Computed values

ZrNb2C2 (Immm, #71) by DFT-r2SCAN -> G 135 GPa, Young's modulus 332 GPa, transverse contraction ratio 0.23, mass density 7.06 g cm⁻³, bulk modulus −V(∂P/∂V) 201 GPa, universal elastic anisotropy index 0.51
SrRh2P4 (I4/mmm) by DFT-r2SCAN -> ħω_p (intraband, unscreened) 4.46 eV, minimum Drude plasma frequency over polarization directions 3.63 eV, energy of the lowest plasmon mode 15.69 eV, solar absorptance of an opaque sample 49 %, luminous transmittance of a 10 nm thick film 37 %, hyperbolic bandwidth 0.00 eV
Ba2YZrO6 (Fm-3m, #225) by DFT-r2SCAN -> barium 5d density of states at the Fermi energy per eV per barium atom 0.045, yttrium 4d density of states at the Fermi energy per eV per yttrium atom 0.020, zirconium 4d density of states at the Fermi energy per eV per zirconium atom 0.012, oxygen 2p density of states at the Fermi energy per eV per oxygen atom 0.80
RbSrCrF6 (Imma, #74) by r²SCAN+U -> μ_0M_s 0.24 T
BaNp6F25 (R-3m, #166) by r²SCAN+U -> size of the spin moment per neptunium atom with spin-orbit interaction included 2.64 μB, total spin magnetic moment with spin-orbit coupling 18.17 μB per formula unit
Ba2VS3F2 (Pnma, #62) by r²SCAN shifted to the HSE06 gap -> refractive index along the a axis at 589 nm 2.28, refractive index n along [010] at λ = 589 nm 2.34, refractive index for 589 nm light polarised parallel to the c-axis 2.17
C22H18Br4O4 (C2/m) by r²SCAN+rVV10 -> computed electronic band gap 0.39 eV
CuC4N10H10Cl2 (P-1, #2) by r²SCAN+rVV10 -> m_e* (DOS) 10 m0, effective conduction band density of states (300 K) 8.3e+20 per cm³, separation between the lowest conduction band and the next one of the same spin 1.92 eV, E_CBM(opposite spin) − E_CBM 1.98 eV, hole mass 5.8 m0, valence band DOS mass 4.2 m0
SnI3Cl (P21, #4), tin-119 Mössbauer spectra by r²SCAN+rVV10 -> isomer shift at Sn nuclei (CaSnO3 or SnO2 standard) 1.42 mm/s, Mössbauer quadrupole splitting of tin -0.25 mm/s, V_zz at the Sn nucleus 2.78 ×10²¹ V/m², asymmetry parameter η of the Sn EFG tensor 0.72
LiLuW2O8 (P2/c, #13) by DFT-r2SCAN -> electron effective mass 4.90 m0
RaAl4 (I4/mmm, #139) by DFT-r2SCAN -> reflectance at a wavelength of 450 nm 65 %, reflectance at a wavelength of 550 nm 63 %, reflectance at a wavelength of 633 nm 59 %, reflectance at a wavelength of 650 nm 59 %
SrCa2FeH8 (P-3m1, #164) by DFT-r2SCAN -> magnitude of e²qQ/h at the Ca site 0.118 MHz, position of the highest-frequency peak in the calcium NQR spectrum 0.025 MHz, V_zz at the Fe nucleus 1.97 ×10²¹ V/m², asymmetry parameter η of the Fe EFG tensor 0.00
PtAl (C2/m, #12) by DFT-r2SCAN -> volume-normalised absorption cross-section of a small spherical particle in water over 400–700 nm 14 μm²/μm³, volume-normalised absorption cross-section of a small spherical particle in water over 700–1350 nm 5.9 μm²/μm³
Li4Y3InS8 (R-3m) by r²SCAN with spin–orbit coupling -> valence-band spin splitting 0.00 meV, VB spin-splitting coefficient α 0.00 eV Å, conduction-electron spin splitting 0.00 meV, coefficient α of the linear-in-k spin splitting in the conduction band 0.00 eV Å
KCdCrF6 (P-31c, #163) by r²SCAN+U -> in-plane (ab) electron effective mass 1.6 m0, electron effective mass along the c axis 2.1 m0
Mo2C (R-3m) by DFT-r2SCAN -> bulk modulus B 287 GPa [expt.: Mo2C (Pbcn): bulk modulus 307 GPa (by high-pressure x-ray diffraction)]
Bi2HgIrO8 (Cmmm, #65) by DFT-r2SCAN -> computed electronic band gap 0.00 eV
BaRhZnGa (R3m, #160) by DFT-r2SCAN -> density of electronic states at ε_F 0.58 per eV per atom
RbZn13 (Fm-3c, #226) by DFT-r2SCAN -> mean atomic volume 16.3 Å3/atom
RhBiSb (P21/c, #14) by DFT-r2SCAN -> ε_2^inter(3 eV) 21, ε_2^inter(5 eV) 7.6
YMn4Al8 (I4/mmm, #139) by DFT-r2SCAN -> V_zz at the Y nucleus 2.00 ×10²¹ V/m², asymmetry parameter η of the Y EFG tensor 0.00, V_zz at the Mn nucleus -3.09 ×10²¹ V/m², asymmetry parameter η of the Mn EFG tensor 0.44, magnitude of e²qQ/h at the Mn site 24.7 MHz, position of the highest-frequency peak in the manganese NQR spectrum 7.15 MHz
LaAgAu2 (Pmmn, #59) by DFT-r2SCAN -> Fermi-level density of states g(E_F) in the presence of SOC 0.42 per eV per atom
ScMgCu4In2 (P4/mmm, #123) by DFT-r2SCAN -> computed electronic band gap 0.00 eV
Ba2CaO3 (P-3m1, #164) by DFT-r2SCAN -> m_e* (DOS) 1.3 m0, effective conduction band density of states (300 K) 3.6e+19 per cm³, CB1–CB2 separation 1.62 eV, hole mass 2.5 m0, valence band DOS mass 6.6 m0, 300 K effective density of valence-band states N_V 4.2e+20 per cm³